Calculated properties

Calculations on a (001)-oriented surface of monoclinic ordered Hf0.5Zr0.5O2 (#11) (21.4 Å slab) with RPBE (remark: doubtful: it includes the strain energy of another functional's geometry) yield a γ_surf of 0.71 J/m2.
Calculations on antiferrodistortive strontium titanium trioxide with rigid-ion Morse (force field) (remark: doubtful) yield a cell volume per atom of 12.1 Å³/atom. When it is measured, the volume is 11.84 Å³/atom (diffraction).
Calculations on the point defect As_{Si} (next to 5 Si and 5 Ti) in orthorhombic ordered Hf0.25Ti0.75Si2 (#21) (sublattice concentration 1/24) with r²SCAN yield a substitution energy of -0.12 eV.
Calculations on a (11-20)-oriented surface of trigonal InGaAlN3 (#156) (6.6 Å slab) with GGA-PBE yield a conduction band minimum below the vacuum level of 4.32 eV.
Calculations on P2-type sodium cobalt oxide with GGA-PBE yield an E_form of -1.28 eV per atom.
With GGA-PBEsol, we obtain for the point defect Pt_{Ir} in rhombohedral IrCo3Si4 (#146) (sublattice concentration 1/4) a theoretical energy gap between occupied and unoccupied states of 0.000 eV.
Calculations on cubic Li8SO3 (#221) with GGA-PBEsol yield a total (electronic + ionic) dielectric constant of 9.9.
With MACE-MPA-0 (machine-learned potential), we obtain for a freestanding sheet of monoclinic TaWS3Se (#12) (thickness 1 layer) (remark: doubtful: it includes the strain energy of another functional's geometry) an E_form of -0.88 eV per atom.
With r²SCAN, we obtain for the neutral point defect H_{i} in orthorhombic TaW2 (#69) (supercell of 36 atoms) a density of electronic states g(E) within roughly 0.4 eV on either side of the Fermi level of 0.425 states/eV per atom.
With rVV10, we obtain for a freestanding sheet of monoclinic ordered Sc2Se0.5Te2.5 (#8) (2-layer slab) a mean NN distance of 2.824 Å, a thickness between the outermost atoms of 17.62 Å and a mean spacing of neighbouring layers of 10.14 Å.
With PET-OMat-S (machine-learned potential), we obtain for trigonal MgCdZn2S4 (#156) a bulk modulus B of 60 GPa.
Calculations on the point defect P_{S} (site 3 of 4) in trigonal HfSnS4 (#156) (sublattice concentration 1/16) with DFT-LDA yield a theoretical largest energy gap near the Fermi level of 0.452 eV and a theoretical energy gap between occupied and unoccupied states of 0.000 eV.
Calculations on monoclinic Ge3CSi12 (#6) with GGA-PBE yield a density of electronic states g(E) within roughly 0.4 eV on either side of the Fermi level of 0.072 states/eV per atom.
Calculations on rhombohedral WMoN (#160) with GGA-PBEsol yield a cell volume per atom of 11.9 Å³/atom.
With rev-vdW-DF2, we obtain for a neutral P vacancy in PtPBr (P3m1) (27-atom cell, from the pure elements) an E_form of 2.24 eV.
With GGA-PBE, we obtain for the neutral point defect v_{Cd} in cadmium(II) telluride (CdTe) (supercell of 32 atoms) (remark: doubtful) a net spin magnetic moment per cell of 0.174 Bohr magnetons and a highest spin magnetic moment among all atomic sites of 0.014 Bohr magnetons.